Computed values

According to r2SCAN+rVV10, MgCl2 (Im-3m, No. 229) has a bulk modulus of 6 GPa.

At the r2SCAN meta-GGA level, Zn3SeS2 (Cc) shows a bulk modulus of 74 GPa.

At the r2SCAN meta-GGA level, La3IrPt (R3, No. 146) shows a bulk modulus of 63 GPa.

According to r2SCAN+rVV10, η-Ti3Zn3O has a bulk modulus of 153 GPa.

According to r2SCAN+rVV10, LiIrGe4 (I4/mcm, No. 140) has a bulk modulus of 109 GPa.

At the r2SCAN+rVV10 level, GdThSb2 (R-3m) shows a bulk modulus of 74 GPa.

According to r2SCAN meta-GGA, brownmillerite Sr2In2O5 has a bulk modulus of 110 GPa.

At the r2SCAN meta-GGA level, spinel CuRh2Se4 shows a bulk modulus of 101 GPa.

When MgTiO3 (R-3) is measured, the bulk modulus is 161 GPa (single crystal, high-pressure single-crystal X-ray diffraction). At the r2SCAN meta-GGA level, geikielite (MgTiO3) (R-3, No. 148) shows a bulk modulus of 179 GPa.

According to r2SCAN meta-GGA, Mn12Ge5 (C2/m, No. 12) has a bulk modulus of 68 GPa.

At the r2SCAN+rVV10 level, Fe2(C2O4)(HPO4)2·2H2O (P-1) shows a bulk modulus of 42 GPa.

According to r2SCAN meta-GGA, Nb5Ga2Sn (Fmmm, No. 69) has a bulk modulus of 172 GPa.